r2SCANh gives α-MnMoO4 [C2/m] a cell volume per atom of 14.2 Å³/atom. As measured, it has a volume of 14.23 Å³/atom (diffraction).
optB86b-vdW predicts that CsCuS6 [P-1] has a computed Eg^dir of 0.96 eV. In the lab, it shows a band gap of 2.2 eV.